First-principles data

At the PBEsol+D3 level, ordered Ga0.5Al0.5P (Cm) (+1.2% uniaxial strain parallel to [010]) (remark: doubtful) shows an electron effective mass of 0.32 m0.
According to DFT (PBE), orthorhombic BaCl2 has an atomic volume of 31.2 Å³/atom. Experiment gives BaCl2 (Pnma) a volume of 29.24 Å³/atom (diffraction).
According to MS2, ordered Na0.5Li0.5Se (P-6m2) (remark: doubtful: it includes the strain energy of another functional's geometry) has a formation energy per atom of -0.91 eV atom⁻¹.
According to DFT (PBE), HfWTi2O8 (Pm) (-0.5% biaxial strain in the (001) plane) (remark: doubtful) has a N(E) within ~0.4 eV of EF of 0.412 states/eV per atom.